| formula | space group | case | method | remark | result | observed |
|---|---|---|---|---|---|---|
| AgMgIrF6 | P-31c | at 600 K | r²SCAN | - | cubic forces at classical thermal displacements percent of harmonic 27; four phonon percent of heat carrying phonons scattering 26; tunnelling percent of conductivity 35 | - |
| beta-SbO₂ | - | holes | r2SCAN + SOC | - | Seebeck coefficient at 300 K (doping 1e+18 per cm³) 640 μV/K; Seebeck coefficient at 300 K (doping 1e+19 per cm³) 442 μV/K; Seebeck coefficient at 300 K (doping 1e+20 per cm³) 246 μV/K; Seebeck coefficient at 300 K (doping 1e+21 per cm³) 87 μV/K | - |
| cubic SnPdZr | F-43m, cubic | - | HSE06 + SOC | - | undoped carriers of each sign (300 K) 2.2e+14 per cm³; undoped carriers of each sign (600 K) 2.9e+17 per cm³; undoped carriers of each sign (900 K) 4.2e+18 per cm³ | - |
| AsTe | P-3m1 | - | r2SCAN+rVV10 | - | states at Fermi level with spin-orbit coupling 0.03 per eV per atom | - |
| monoclinic Zr₂Y₂O₇ | C2/m, monoclinic | - | r²SCAN | - | mean phonon frequency (Y) 191 cm-1; mean phonon frequency (Zr) 248 cm-1; mean phonon frequency (O) 403 cm-1 | - |
| LaPdGa | Pnma | - | r²SCAN | - | resistivity at 300 K 79 μΩ cm | - |
| Y6SeO12 | R-3 | at 600 K | r²SCAN | - | cubic forces at classical thermal displacements percent of harmonic 18; four phonon percent of heat carrying phonons scattering 9; tunnelling percent of conductivity 20 | - |
| SrAg2O2 | I41/amd | - | r2SCAN + SOC | - | undoped conductivity over relaxation time (900 K) 0.00017 ×10¹⁸ per Ω m s | - |
| Ca2P2O7 | C2/m | - | r²SCAN | - | strongest infrared line 1077 cm-1; strongest infrared line's intensity 1778 km/mol; total infrared intensity 8427 km/mol; highest polar longitudinal frequency 1217 cm-1 | - |
| 1T-Nb₂CS₂ | - | - | r2SCAN+rVV10 | - | nearest neighbours (Nb–C) 2.24 Å; nearest neighbours (Nb–S) 2.49 Å | - |
| SrIr2P2 | P3221 | - | r2SCAN + SOC | The undoped crystal's own electrons and holes change the coefficient by 10 μV/K or more up to 10¹⁸ per cm³ at 300 K, up to 10²⁰ at 600 K and up to 10²⁰ at 900 K, and the second set's often at heavier doping and lower temperature too. Those values, of which some even have their sign reversed, hang on the gap, and on giving electrons and holes the same relaxation time. r2SCAN usually makes a gap too narrow. HSE06 gives these bands a gap of 0.51 eV | undoped Seebeck coefficient (300 K) -73 μV/K; undoped Seebeck coefficient (600 K) -54 μV/K; undoped Seebeck coefficient (900 K) -54 μV/K | - |
| trigonal Er₂O₂S | P-3m1, trigonal | temp. 300 K | r²SCAN | - | frequency below which heat is carried in 100 nm grains (50%) 93 cm-1; frequency below which heat is carried in 100 nm grains (90%) 187 cm-1 | - |
| orthorhombic MgCaSrSbAs | Cmc2₁, orthorhombic | temp. 600 K | r2SCAN+rVV10 | - | cubic forces at classical thermal displacements percent of harmonic 25; four phonon percent of heat carrying phonons scattering 14; tunnelling percent of conductivity 12 | - |
| wurtzite-derived Zn₂PN₃ | - | - | r²SCAN | - | thermal expansion at 300 K (a) 5.6 ppm/K; thermal expansion at 300 K (b) 6.9 ppm/K; thermal expansion at 300 K (c) 2.9 ppm/K | - |
| monoclinic ZnCu₂SiSeS₃ | Cm, monoclinic | holes | HSE06 + SOC | - | Seebeck coefficient at 600 K (doping 1e+18 per cm³) 676 μV/K; Seebeck coefficient at 600 K (doping 1e+19 per cm³) 479 μV/K; Seebeck coefficient at 600 K (doping 1e+20 per cm³) 294 μV/K; Seebeck coefficient at 600 K (doping 1e+21 per cm³) 148 μV/K | - |
| orthorhombic NiCaSi₂ | Cmcm, orthorhombic | - | r²SCAN | - | plasma energy (a) 5.2 eV; plasma energy (b) 4.1 eV; plasma energy (c) 5.7 eV | - |
| monoclinic PbSe₃ | P2₁/m, monoclinic | holes | HSE06 + SOC | - | Seebeck coefficient at 300 K (doping 1e+18 per cm³) 519 μV/K; Seebeck coefficient at 300 K (doping 1e+19 per cm³) 324 μV/K; Seebeck coefficient at 300 K (doping 1e+20 per cm³) 148 μV/K; Seebeck coefficient at 300 K (doping 1e+21 per cm³) 41 μV/K | - |
| hexagonal KGe₃TaO₉ | P-6c2, hexagonal | - | r²SCAN | - | volume 15 Å³ per atom | volume = 15.25 Å³/atom (diffraction) |
| alluaudite-type NaCdIn₂P₃O₁₂ | - | - | r²SCAN | has imaginary modes; without LO-TO splitting | top optical phonon 1157 cm⁻¹ | - |
| SrZnSn | P63/mmc | - | HSE06 + SOC | - | undoped Seebeck coefficient with scattering by density of states (300 K) 102 μV/K; undoped Seebeck coefficient with scattering by density of states (600 K) 72 μV/K; undoped Seebeck coefficient with scattering by density of states (900 K) 60 μV/K | - |
| orthorhombic PtCa₂O₄ | Pbam, orthorhombic | - | r²SCAN | - | rms displacement along one axis at 0 K (Ca) 0.045 Å; rms displacement along one axis at 0 K (Pt) 0.025 Å; rms displacement along one axis at 0 K (O) 0.053 Å | - |
| LaRhIr | Imma | - | PBEsol + SOC | - | superconducting temperature at other mu star (0.10) 0.22 K; superconducting temperature at other mu star (0.16) 0.00 K | - |
| rhombohedral Al₃NaCs₂F₁₂ | R-3m, rhombohedral | holes | r2SCAN + SOC | The holes are so heavy that they may hop rather than move in bands, which the calculation assumes | highest power factor over relaxation time (300 K) 7.6 ×10¹⁰ W/(m K² s); highest power factor over relaxation time (600 K) 7.4 ×10¹⁰ W/(m K² s); highest power factor over relaxation time (900 K) 7.7 ×10¹⁰ W/(m K² s) | - |
| Y2O2(CN2) | P63/mmc | - | r²SCAN | - | nearest neighbours (C–N) 1.23 Å; nearest neighbours (Y–O) 2.22 Å | - |
| monoclinic SnAl₄S₇ | Pc, monoclinic | - | r²SCAN | - | rms displacement at 298 K (S, a) 0.124 Å; rms displacement at 298 K (S, b) 0.110 Å; rms displacement at 298 K (S, c) 0.112 Å | - |
| tetragonal NiSrSi₃ | I4mm, tetragonal | - | r²SCAN | - | plasma energy 4.9 eV; root mean square Fermi speed 0.70 ×10⁶ m/s; states of both spins at Fermi level 0.32 per eV per atom; electron phonon coupling lambda 0.44; transport electron phonon coupling 0.44; phonon energy below which half of the transport coupling lies 24 meV | - |
| β-Mo₂HfO₈ | - | temp. 300 K | r²SCAN | - | cubic forces at classical thermal displacements percent of harmonic 13; four phonon percent of heat carrying phonons scattering 19; tunnelling percent of conductivity 16 | - |
| tetragonal CdCs₃Br₅ | I4/mcm, tetragonal | - | HSE06 | - | electronic permittivity 2.86; refractive index 1.69; birefringence 0.009; reflectance below the gap 0.066; electronic polarisability 32.1 Å³ per formula unit | - |
| orthorhombic ordered K₂CuSb₀.₅As₀.₅ | Amm2, orthorhombic | - | r2SCAN+rVV10 | without LO-TO splitting | top optical phonon 279 cm⁻¹ | - |
| tetragonal ordered BaHf₀.₂₅Ti₀.₇₅O₃ | I4mm, tetragonal | - | r²SCAN | - | spontaneous polarisation 23.2 μC/cm²; switching barrier upper bound 5.2 meV/atom; polar well depth upper bound 5.2 meV/atom; ideal switching field upper bound 4.2 MV/cm; non-polar reference's energy above the crystal 5.2 meV/atom | - |
| orthorhombic CuGdO₃ | Pnma, orthorhombic | - | r²SCAN | - | net moment 0.0 μB per atom | - |
| orthorhombic MgCaSrAs₂ | Cmc2₁, orthorhombic | electron carriers | r2SCAN + SOC | - | Seebeck coefficient at 900 K (doping 1e+18 per cm³) -548 μV/K; Seebeck coefficient at 900 K (doping 1e+19 per cm³) -352 μV/K; Seebeck coefficient at 900 K (doping 1e+20 per cm³) -174 μV/K; Seebeck coefficient at 900 K (doping 1e+21 per cm³) -75 μV/K | - |